Calculated properties

ZrMnP(010) surface (Pnma), film 3.6 angstroms in thickness | HSE06 (remark: doubtful: the result may owe much to the strain of another method's geometry) | net moment: 0.68 μB/atom
AuSb(001) surface (Pnma), film 11.2 angstroms in thickness | r2SCAN (remark: doubtful) | density of states within about 0.4 eV of the Fermi level: 0.482 states/eV per atom
Te₄O₉ (R3̄) | EV93 | theoretical widest gap near the Fermi level: 2.678 eV | theoretical gap between filled and empty levels: 2.678 eV
Ta5CdSe12 (P3), close pair | rVV10 | density of states within about 0.4 eV of the Fermi level: 0.645 states/eV per atom
Sn₃PtS₇Te (R3m), substitutional aluminum on the tin site, 1/6 substitution | PBEsol | substitution energy: -0.98 eV
ordered Ga₀.₂₅Al₀.₇₅N (P4̄m2) | HSE06 | theoretical widest gap near the Fermi level: 4.480 eV | theoretical gap between filled and empty levels: 4.480 eV; vs experimental value: Ga0.25Al0.75N (alloy, wurtzite, P63mc): band gap 5.25 eV (film, 300 K, deep-UV photoluminescence)
Ga₂Al₃As₄Sb(010) surface (Imm2), film 4.1 angstroms in thickness | HSE06 | mean distance to the nearest neighbour: 2.418 Å | distance between the film's outermost nuclei: 3.667 Å | shortest distance between two atoms: 2.382 Å
Rb₃K₂CuP₂ (R3̄m) | PBEsol | elastic constant C44: 5.21 GPa | Poisson's ratio (Hill average): 0.295 | longitudinal speed of sound in a polycrystal: 3.208 km/s | transverse speed of sound in a polycrystal: 1.728 km/s | elastic Debye temperature: 184.9 K